Computed values

cubic HfAu2Al [Fm-3m, cubic] by LDA => formation energy from the elements -0.6 eV per atom
aluminum nitride, at 3 GPa by PBEsol => dilatation ΔV/V -1.437 %
WAlN2 [P3m1] by r²SCAN => electronic density of states near the Fermi level (within about 0.2 eV) 0.651 states/eV per atom, average electron speed at the Fermi level 2.420 10⁵ m/s
hexagonal silicon carbide [P-6m2, hexagonal] by GFN1-xTB (tight binding) => average volume per atom 16 Å3/atom [expt.: SiC (R3m): volume = 10.33 Å³/atom (diffraction)]
hexagonal V3N [P6_322, hexagonal], on the lattice of Ni3N by r²SCAN => calculated bandgap energy 0.0 eV [expt.: unstrained V3N (phase not stated): band gap = 0 eV (metallic, no gap)]
C [Fd-3m], +1.6% biaxial strain in the (001) plane, other dimensions held by WC => electron effective mass 0.39 m_e [expt.: unstrained C (diamond, Fd-3m): electron mass = 0.386 m_e (single crystal, conductivity, time-resolved cyclotron resonance)]
tetragonal Si2GeSn [P-4m2, tetragonal] by r²SCAN => average volume per atom 24 Å3/atom
trigonal ScGaN2 [P3m1, trigonal], -2% biaxial strain in the (0001) plane by r²SCAN => elastic strain energy 8.306 meV atom⁻¹, avg. in-plane stress (+ = tension) -5.474 GPa
wurtzite MgO [P63mc] by GW (G₀W₀@PBE) => calculated bandgap energy 5.7 eV [expt.: MgO (Fm-3m): band gap = 7.8 eV (direct)]
tetragonal Zn2STe [P-4m2, tetragonal], +3% biaxial strain in the (001) plane by PBEsol => cell parameter a 4.173 Å, lattice constant c 5.478 Å, volumetric mass density 5.055 g cm⁻³, mean nearest-neighbour (NN) spacing 2.450 Å, distance from zinc to the closest atom in its first coordination shell 2.400 Å, largest Zn–ligand distance in the first coordination shell 2.601 Å
BeCdSSe [P3m1], -0.75% biaxial strain in the (0001) plane by PBEsol => speed of sound (longitudinal, polycrystalline) 4.587 km s⁻¹, transverse sound velocity vt of the polycrystalline aggregate 2.349 km s⁻¹, Debye temperature (elastic) 287.1 K
AuInSb [P4/nmm] by r²SCAN => formation energy from the elements -0.1 eV per atom
α-titanium [P6_3/mmc, hexagonal], -1.6% biaxial strain in the (0001) plane by GFN1-xTB (tight binding) => average volume per atom 18 Å3/atom [expt.: unstrained Ti (P63/mmc): volume = 17.66 Å³/atom (diffraction)]
rhombohedral GaAlSb2 [R-3m, rhombohedral] by PBEsol => lowest optical-branch frequency at the BZ center (negative for an imaginary mode) 80.18 cm-1
cubic aluminium phosphide by PBE => electron effective mass 0.33 m_e
CdSnS2 [R3m] by PBEsol => hole effective mass (harmonic mean over directions) 0.583 m_e
zinc telluride by LAK => average volume per atom 30 Å3/atom [expt.: volume = 28.22 Å³/atom (diffraction)]
LiNO3 [R-3c] by PBEsol => average volume per atom 9 Å3/atom
3R-copper indium oxide by PET-OMAD-S (machine-learned potential) => directionally averaged lattice thermal conductivity κL at 300 K 16.50 W m-1 K-1, 300 K lattice thermal conductivity (LTC) transverse to the c axis 13.32 W m-1 K-1, c-axis lattice thermal conductivity at 300 K 22.87 W m-1 K-1, κl,avg (300 K, no isotope scattering) 16.84 W m-1 K-1
cubic W3Mo [Pm-3m, cubic] by EAM (force field) => average volume per atom 17 Å3/atom
tetragonal ScInN2 [P-4m2, tetragonal] by PET-MAD-S 1.6 (machine-learned potential) => G_VRH 49.24 GPa, VRH-averaged elastic modulus E 131.8 GPa, elastic tensor component C11 230.6 GPa, elastic tensor component C12 61.48 GPa, elastic tensor component C13 116.5 GPa, elastic tensor component C33 168.3 GPa
indium(III) phosphide, -2.25% uniaxial strain along [001] by GW (G₀W₀@LDA) => calculated direct gap Eg,dir 1.190 eV [expt.: unstrained InP (F-43m): band gap = 1.42 eV]
tetragonal SnPbSe2 [P4/mmm, tetragonal] by PBEsol => G_VRH 30.00 GPa, VRH-averaged elastic modulus E 76.28 GPa, maximum phonon frequency at Γ (simulation cell) 104.7 cm-1, Poisson's ratio (Hill) 0.271, speed of sound (longitudinal, polycrystalline) 3.611 km s⁻¹, transverse sound velocity vt of the polycrystalline aggregate 2.023 km s⁻¹
tetragonal titanium diselenide [I4_1/amd, tetragonal] by PBEsol => formation energy from the elements -0.9 eV per atom